DFT results

r2SCAN meta-GGA run on Mn3FeTe6 (space group R3) finished: mean Bader basin volume (Mn) = 13.0 Å³, mean Bader basin volume (Fe) = 13.0 Å³, mean Bader basin volume (Te) = 34.7 Å³
r2SCAN+rVV10 run on Sn2Se3S (space group P-1) finished: mean electron mass = 0.36 m_e
r2SCAN+U run on BaCrF4 (space group C2/m) finished: effective density of valence states at 300 K = 4.1e+20 per cm³, distance to the next valence band of its spin = 0.06 eV
r2SCAN+U run on Rb2Mn2(SO4)3 (space group P213) finished: mean Bader charge (Rb) = 0.91 e, mean Bader charge (Mn) = 1.66 e, mean Bader charge (S) = 4.09 e, mean Bader charge (O) = -1.45 e
r2SCAN meta-GGA run on Ba2Ca6Ir (space group Fm-3m) finished: absorption of a small sphere in water (400 to 700 nm) = 43 μm²/μm³, absorption of a small sphere in water (700 to 1350 nm) = 11 μm²/μm³
r2SCAN meta-GGA run on Na2ErBiS4 (space group P2/m) (remark: 4f levels left out) finished: energy above hull = 3 meV/atom, density = 4.96 g/cm³, formation energy with spin-orbit coupling = -1.473 eV/atom
r2SCAN meta-GGA run on Hf2Ir3Si (space group R-3m) finished: states at Fermi level with spin-orbit coupling = 0.47 per eV per atom, cohesive energy with spin-orbit coupling = 6.96 eV/atom
r2SCAN meta-GGA run on TlAgAuS2 (space group P2/c) finished: volume = 23.6 Å³/atom
r2SCAN meta-GGA run on Ni20Zn3B6 (space group Fm-3m) finished: mean Bader charge (Ni) = 0.02 e, mean Bader charge (Zn) = 0.46 e, mean Bader charge (B) = -0.30 e
r2SCAN meta-GGA run on CrPd14Te (space group P4/mmm) finished: net moment = 0.18 μB/atom
r2SCAN meta-GGA run on full-Heusler Co2ZrSn finished: mean Bader basin volume (Co) = 14.6 Å³, mean Bader basin volume (Zr) = 13.3 Å³, mean Bader basin volume (Sn) = 18.9 Å³
r2SCAN meta-GGA run on Y2NiPt (space group Pmn2_1) finished: plasma frequency = 3.61 eV, rms Fermi velocity = 3.96 ×10⁵ m/s, resistivity times mean free path = 15.8 ×10⁻¹⁶ Ω m², lowest plasma frequency = 2.88 eV, highest plasma frequency = 4.07 eV, resistivity times mean free path along best axis = 13.1 ×10⁻¹⁶ Ω m²
r2SCAN+rVV10 run on Fr2KDyCl6 (space group Fm-3m) finished: mean electron mass = 0.41 m_e
HSE06 hybrid DFT run on YAgHg2F8 (space group I422) finished: calculated least direct gap = 2.52 eV, calculated band gap with spin-orbit coupling = 2.41 eV, calculated least direct gap with spin-orbit coupling = 2.42 eV
r2SCAN+rVV10 run on C11H15N3O5 (space group P-1) finished: bulk over shear modulus = 2.76, longitudinal sound speed = 3.97 km/s, transverse sound speed = 1.96 km/s, mean sound speed = 2.20 km/s, Debye temperature = 319 K, minimum lattice thermal conductivity = 1.0 W/(m K)
r2SCAN+U run on Ca2MnInO5 (space group P2_1) finished: volume = 12.6 Å³/atom
r2SCAN meta-GGA run on Ca2NiAu3Ga4 (space group P-4m2) finished: mean Bader charge (Ca) = 1.45 e, mean Bader charge (Ni) = -0.31 e, mean Bader charge (Au) = -1.23 e, mean Bader charge (Ga) = 0.27 e
r2SCAN+U run on Mg2UMoO6 (space group R3) finished: nearest neighbours (Mg–O) = 2.03 Å, nearest neighbours (Mo–O) = 2.13 Å, nearest neighbours (U–O) = 2.16 Å
HSE06 hybrid DFT run on KTlOsF6 (space group C2) finished: calculated least direct gap = 2.32 eV
r2SCAN meta-GGA run on ScMgCu4Al2 (space group P4/mmm) finished: field gradient Vzz (Sc) = -0.43 ×10²¹ V/m², field gradient's asymmetry (Sc) = 0.00, quadrupole coupling size (Sc) = 2.26 MHz, highest NQR line (Sc) = 0.485 MHz, field gradient Vzz (Mg) = 0.23 ×10²¹ V/m², field gradient's asymmetry (Mg) = 0.00
r2SCAN meta-GGA run on Ag6Zn6Bi (space group Immm) finished: interband ε2 (0.5 eV) = 54, interband ε2 (0.75 eV) = 52, interband ε2 (1 eV) = 40, interband ε2 (1.25 eV) = 53, interband ε2 (1.5 eV) = 51, interband ε2 (2 eV) = 37
r2SCAN meta-GGA run on argyrodite-type Ag8TiS6 finished: mean Bader basin volume (Ag) = 19.2 Å³, mean Bader basin volume (Ti) = 10.0 Å³, mean Bader basin volume (S) = 23.2 Å³
r2SCAN meta-GGA run on Zn (space group C2/m) finished: volume = 14.4 Å³/atom; vs experiment: Zn (P63/mmc): volume = 15.21 Å³/atom (diffraction)
r2SCAN meta-GGA run on W3NiB3 (space group Cmcm) finished: bulk modulus = 352 GPa